C32H28N4NiO8 (P-1): calculated and measured properties

Volume
- measured: 10.26 Å³/atom (296 K, diffraction)
- calculated, r2SCAN+rVV10: 9.69 Å³/atom